K₃Sc₃Se₂STe₃ (space group Cm) was studied in HSE06, where its calculated Eg^dir equals 2.372 eV. Within M06, α-AgGaO2 (space group R-3m) (+6.75% shear strain between [1-100] and [11-20]) is found to have a calculated Eg^dir of 4.043 eV. Experiment gives unstrained AgGaO2 (β, cristobalite structure, Pna21) a band gap of 2.18 eV. Mg4HgS2Se3 (space group R3m) was studied in M06-SX, where its calculated Eg^dir equals 1.897 eV. K₂Li₂ThO₄ (space group C2/m) was studied in HSE06, where its calculated Eg^dir equals 4.543 eV. BeO (beryllium oxide) (space group F4̄3m) (biaxial ε∥ = +1%, (110) plane) was studied in HSE06, where its calculated Eg^dir equals 9.242 eV. Measurements on unstrained BeO (wurtzite, P63mc) find a band gap of 10.5 eV (approximate value). Within WC, SrAg₂S₂ (space group I4₁/amd) ([110] axis strained uniaxially by +2%) is found to have a calculated Eg^dir of 1.974 eV. InAl₅As₆ (space group C222) was studied in DD-RSH-CAM, where its calculated Eg^dir equals 2.294 eV. BaMg₂SbBi (space group P3m1) was studied in DD-RSH-CAM, where its calculated Eg^dir equals 1.498 eV. Mg₃S₂Se (space group Immm) was studied in HSE06, where its calculated Eg^dir equals 3.227 eV. Within LDA, Ca₂NI (space group P6₃/mmc) (biaxial ε∥ = +2%, (101̄0) plane) is found to have a calculated Eg^dir of 2.406 eV. Within DD-RSH-CAM, ordered In₀.₅Sc₀.₅N (space group I4̄2d) is found to have a calculated Eg^dir of 3.563 eV. Within HSEsol, rock salt sodium chloride (space group Fm3̄m) is found to have a calculated Eg^dir of 6.406 eV. Measurements on NaCl (Fm-3m) find a band gap of 8.77 eV (direct). ZnIn₄P₄S (space group R3m) was studied in sX-LDA, where its calculated Eg^dir equals 0.883 eV. Within MS-B86bl, LiSeO₃F (space group C2/m) (in the LiSO₃F lattice) is found to have a calculated Eg^dir of 4.396 eV. ordered Cd₀.₆Mg₀.₄S₀.₆Se₀.₄ (space group R3m) was studied in PBEsol, where its calculated Eg^dir equals 1.450 eV. Al₄NP₃ (space group P4̄m2) was studied in evGW@r2SCAN, where its calculated Eg^dir equals 2.287 eV. wurtsalt ZnZrN2 (space group P3m1) was studied in B1WC, where its calculated Eg^dir equals 3.940 eV. Within GW (G0W0 from HSE06), RbAgS (space group P6₃/mmc) is found to have a calculated Eg^dir of 1.587 eV. BaNiO₃ (barium nickelate) (space group P6₃mc) (biaxial ε∥ = -1%, (0001) plane) was studied in HSE06, where its calculated Eg^dir equals 3.146 eV. Within DD-r2SCANH, AgGaTe2 (space group I-42d) is found to have a calculated Eg^dir of 1.262 eV. As measured, AgGaTe2 (I-42d) has a band gap of 1.31 eV (chalcopyrite, 300 K, direct). ordered Hg₀.₂₅Mg₀.₇₅Te (space group Amm2) was studied in LDA, where its calculated Eg^dir equals 1.160 eV. coesite (silica) (biaxial ε∥ = -0.5%, (010) plane) was studied in r2SCAN+D4, where its calculated Eg^dir equals 6.766 eV. Experiment gives unstrained SiO2 (P42/mnm) an optical gap of 8.75 eV (single crystal, 290 K, optical absorption threshold). Within r2SCAN50, CsGaSe₂ (space group C2/c) is found to have a calculated Eg^dir of 5.990 eV. BeZnSnPbAs4 (space group I-4) was studied in HISS, where its calculated Eg^dir equals 0.843 eV. Within HSE06, Zr₃Pd₄As₄ (space group I4̄2m) (in the Zr₃Pd₄Sb₄ lattice) is found to have a calculated Eg^dir of 1.160 eV. Ga₄AlBN₆ (space group R3) (at a pressure of 6 GPa) was studied in PBEsol, where its calculated Eg^dir equals 2.861 eV. Within M11, ordered Cs₀.₂₅Rb₀.₂₅Na₀.₅Br₀.₂₅Cl₀.₇₅ (space group Cm) is found to have a calculated Eg^dir of 9.636 eV. Within HSE12s, ordered PbS₀.₅Se₀.₅ (space group C2/m) (biaxial ε∥ = -3%, (001) plane) (remark: doubtful: the gap is so narrow that the bands may be crossed or inverted) is found to have a calculated Eg^dir of 0.461 eV. Experiment gives unstrained PbS0.5Se0.5 (alloy, Fm-3m) a band gap of 0.33 eV (300 K). Within HSE06, BaGaBO3F2 (space group P63/m) (on the lattice of BaAlBO3F2) is found to have a calculated Eg^dir of 7.719 eV. Within HSE06, GaAl₅As₆ (space group C222) is found to have a calculated Eg^dir of 2.118 eV. Na₂CaSnSTe₃ (space group Cm) was studied in PBEsol, where its calculated Eg^dir equals 1.118 eV. Ti₃Sn₂S₅Se₅ (space group P3m1) was studied in HSE12 (remark: doubtful), where its calculated Eg^dir equals 0.692 eV.